First-principles data

Ag by SevenNet-l3i5 (machine-learned potential) → mean atomic volume 18.1 Å3/atom; vs measured: volume = 17.05 Å³/atom (293 K, diffraction)
Cu1 Ni1 S2 Se2 in No. 10 by MACE-MPA-0 (machine-learned potential) → mean atomic volume 17.6 Å3/atom